Crystal  Space group  Method  Result  measured
Re₄EuSi₂  Cmmm, no. 65  PBE  calculated Eg 0.00 eV  -
CrSO₄F  P4/n, no. 85  r²SCAN+U  highest magnetic moment on any atom 2.42 μ_B; μ_0M_s 0.00 T; magnetic energy difference ΔE = E_other − EFM (lowest-energy other order) -15.6 meV per magnetic atom  -
Ba2FeTiO6  R-3m  r2SCAN  magnetization M 0.00 Bohr magnetons per atom  -
Na₄B₂O₅  Cmcm, no. 63  r2SCAN  atomic volume 12.1 Å³/atom  Na4B2O5 (C2/c): volume 11.42 Å³/atom (diffraction)
GdHfTeI5  P1  r2SCAN  atomic volume 42.8 Å³/atom  -
AlMn₃C  Pm3̄m, no. 221  PBE  highest magnetic moment on any atom 1.16 μ_B; μ_0M_s 0.82 T; spin polarization ratio at the Fermi energy (absolute value) 42 %; magnetic energy difference ΔE = E_other − EFM (lowest-energy other order) 10 meV per magnetic atom  ordered moment 1.25 μB (perovskite type, for Mn), saturation moment per atom 0.75 μB (cubic perovskite)
NdPS  Pnma  r2SCAN  ρ_calc 5.20 g/cm³; energy relative to competing phases -61 meV/atom  -
NaAgOs2O6  P2/c  r2SCAN  magnetization M 0.00 Bohr magnetons per atom  -